MS2 run on BaCaCu4O4 (space group I-4m2) finished: hole eff. mass (directional harmonic avg.) = 2.671 m_0
PET-OMat-S (machine-learned potential) run on rock-salt CaTe (space group Fm-3m) finished: cell volume per atom = 32.8 A^3/atom [lab value: volume = 31.93 Å³/atom (diffraction)]
PET-OMAD-S (machine-learned potential) run on Ba2BiTaO6 (space group Pmm2), +4.5% biaxial strain in the (001) plane (remark: doubtful: it relaxed to a cell whose proportions differ from the given one's by over 8%) finished: E(ε) − E(0) = 7.842 meV/atom, mean in-plane stress σ∥ (positive = tensile) = 0.364 GPa
PBEsol run on K3TaNb2O9 (space group Cm), +1% biaxial strain in the (100) plane finished: cell volume per atom = 12.9 A^3/atom
PBE run on TiMoCo2Si2 (space group Pmc2_1) finished: formation energy from the elements = -0.64 eV per atom
TPSS run on Ba2SbTaO6 (space group Fm-3m) finished: cell volume per atom = 15.5 A^3/atom
r2SCAN run on Mo6TlTe8 (space group R-3) finished: density of states within about 0.4 eV of the Fermi energy = 0.373 states/eV per atom
LDA run on Cu2ScGaO4 (space group P-3m1) finished: calculated electronic band gap = 0.85 eV
SCAN run on Ti3NbSi2Pb2 (space group Pmmm), at 16 GPa finished: calculated electronic band gap = 0.00 eV
r²SCAN+D3(BJ) run on Au8S (space group F-43m) (remark: doubtful: it includes the strain energy of another functional's geometry) finished: E − E(Immm) = 43.26 meV/atom
MACE-MPA-0 (machine-learned potential) run on PbSrHfSnO6 (space group Pmmm) (remark: without LO-TO splitting) finished: maximum zone-center phonon frequency (no LO-TO splitting) = 763 cm⁻¹
PBE+U run on Mn2PbSb3O8 (space group Ama2) finished: magnetic moment = 0.00 μB per atom